Simulation summary

Q: What does DFT-LDA give for Cl substituting for Se (site 2 of 3) in W2SSe3 (space group P3m1) (1 in 12)?
A: The substitution energy E_sub is 0.8 eV.

Task: estimate the r2SCAN+rVV10 result for TiNbO₄ (space group I-4m2, No. 119).
Answer: magnetic moment 0.1 μB per atom

Task: estimate the DFT (PBEsol) result for the (11-20) surface of anti-CdCl2-type cesium oxide (space group R-3m, No. 166) (4.1 Å slab).
Answer: calculated smallest valence-to-conduction band gap at the same k-point 0.914 eV
As measured, bulk Cs2O (R-3m) has a smallest direct gap of 2.2 eV (powder, 4.2 K, optical absorption).

Q: What does optB86b-vdW give for the (111) surface of MnCo₃ (space group Pm-3m, No. 221) (7.9 Å slab) (remark: doubtful)?
A: The vacuum work function is 5.4 eV.

Q: What does DFT (PBEsol) give for an ultrathin sheet of indium monotelluride?
A: The a is 4.288 Å, the cell parameter along the b axis is 6.041 Å, the average nearest-neighbor distance ⟨dNN⟩ is 2.810 Å, the thickness t measured between outermost atomic centres is 3.728 Å and the mean separation ⟨d⟩ between tellurium and its 3 closest neighbors is 2.862 Å.

Task: estimate the rev-vdW-DF2 result for the (010) surface of HfTiO4 (space group P21212) (10.1 Å film) (remark: doubtful: it includes the strain energy of another functional's geometry).
Answer: surface energy σ 1.4 J m⁻²

Q: What does optB88-vdW give for gallium incorporated on the germanium sublattice (Ga(Ge)) in GeSi₂ (space group P-3m1, No. 164) (1 of 8 replaced)?
A: The calculated widest DOS gap near the Fermi level EF is 0.580 eV and the calculated highest occupied to lowest unoccupied eigenvalue gap is 0.000 eV.

Q: What does DFT (PBE) give for aluminum antimonide?
A: The B0 is 50 GPa.
When it is measured, the bulk modulus is 58 GPa (zincblende).

Q: What does r2SCAN+D3(BJ) give for the (10-10) surface of silver subfluoride (Ag2F) (space group P-3m1) (5.1 Å film)?
A: The vacuum work function is 5.9 eV.

Task: estimate the r2SCAN meta-GGA result for the (110) surface of 3C-silicon carbide (H-passivated thin film, t = 9.2 Å).
Answer: z_max − z_min of the non-H nuclei in the slab 7.669 Å and shortest distance between non-H atoms 1.864 Å

Q: What does DFT-LDA give for an ultrathin sheet of 1T-Sc₂CCl₂ (space group P-3m1, No. 164) (2-layer-thick film)?
A: The cleaving energy is 0.1 J m⁻².

Task: estimate the DFT (PBEsol) result for the (001) surface of yttrium niobate (space group P2/c, No. 13) (10.5 Å slab).
Answer: surface energy σ 1.0 J m⁻²

Q: What does DFT (PBEsol) give for InGaAl₄N₆ (space group P3m1, No. 156)?
A: The a is 3.186 Å and the c-axis lattice parameter is 15.56 Å.

Q: What does DFT (PBEsol) give for the (0001) surface of Pt₂Sn₃ (space group P6₃/mmc, No. 194) (6.5 Å slab)?
A: The vacuum work function is 3.9 eV.

Q: What does PET-MAD-S 1.6+D3(BJ) (machine-learned potential) give for Hf₃TiS₈ (space group P2/m, No. 10)?
A: The formation enthalpy is -1.8 eV/atom.

Task: estimate the r2SCAN meta-GGA result for the (100) surface of mercuric sulfate (space group Pmn2₁, No. 31) (13.1 Å slab).
Answer: electron affinity 5.9 eV